Calculated properties

* V3Ru4Si (R-3m), (11-26) surface: DFT (r2SCAN) vacuum work function 4.08 eV
* V2Mg2CuO8 (P21/c, no. 14), (10-1) surface: r2SCAN+rVV10 γ_surf 1.12 J/m^2
* LiRbO (Pnma, no. 62): DFT (r2SCAN) E_f -1.52 eV atom⁻¹
* Rb5Cs2O2Br3 (I4/mmm, no. 139): DFT (r2SCAN) E_f -1.56 eV atom⁻¹
* SrRaNBr (R-3m, no. 166): r2SCAN+rVV10 calculated band gap 1.64 eV
* Pt2Th (I4/mmm, no. 139): DFT (r2SCAN) E_f -1.33 eV atom⁻¹
* Al4ZnNi (I41/amd, no. 141): DFT (r2SCAN) shear modulus 57 GPa, E 144 GPa
* InCo2Pr (Pmma, no. 51): DFT (r2SCAN) cell volume per atom 19.7 Å^3/atom
* laurite (ruthenium disulfide): GW (G0W0@HSE06) calculated band gap 1.39 eV [measured: band gap = 1.3 eV]
* InSb2Se3 (P-1): r2SCAN+rVV10 cell volume per atom 29.1 Å^3/atom
* SnZnSbP (I212121, no. 24), (112) surface: r2SCAN+rVV10 γ_surf 0.67 J/m^2
* CuGdO2 (R-3m, no. 166): r2SCAN+U+rVV10 E_f -2.56 eV atom⁻¹
* Er2O2S (P-3m1): hybrid DFT (HSE06) (remark: 4f moments left out) net magnetic moment μ 0.00 μB per atom
* α-MnMoO4 (C2/m): hybrid DFT (HSE06) calculated band gap 3.81 eV
* SbTeBr (P3m1): hybrid DFT (HSE06) calculated Eg (direct) 1.26 eV, calculated electronic band gap Eg with SOC included 0.96 eV
* AlMnCu2 Heusler alloy (Fm-3m, no. 225): r2SCAN+DMFT at 600 K with a fixed double counting DMFT magnetic-ion character of the band-edge states (lesser of the two edge values, 0 if there is no gap or a broad band defines it) 0.00 %, site-averaged persistent magnetic moment μ_Mn in DMFT 3.20 Bohr magnetons
* B2 ScRu (Pm-3m): the RPA on the volume (on r2SCAN's orbitals) RPA atomic volume 16.39 Å^3/atom [measured: volume = 16.43 Å³/atom (diffraction)]
* TiVN (Pmn21): DFT (r2SCAN) bulk elastic modulus 237 GPa
* Zr6ZnSn (P-6m2): DFT (r2SCAN) (remark: the crystal is unstable) energy released on H2 uptake 2.14 eV per molecule
* LuTm3 (P63/mmc, no. 194): DFT (r2SCAN) mass per unit volume 9.33 g/cm³, electronic density of states at the Fermi level N(EF) 0.84 per eV per atom
* FeScY2Ge3 (C2/m, no. 12): DFT (r2SCAN) cell volume per atom 20.1 Å^3/atom
* inverse spinel magnesium orthostannate (Imma, no. 74): DFT (r2SCAN) cell volume per atom 11.5 Å^3/atom
* Fe7Ga (I4/mmm): r2SCAN+DMFT at 600 K with a fixed double counting DMFT magnetic-ion character of the band-edge states (lesser of the two edge values, 0 if there is no gap or a broad band defines it) 0.00 %, site-averaged persistent magnetic moment μ_Fe in DMFT 1.64 Bohr magnetons
* NiSrSi3 (I4mm, no. 107): DFT (r2SCAN) cell volume per atom 17.0 Å^3/atom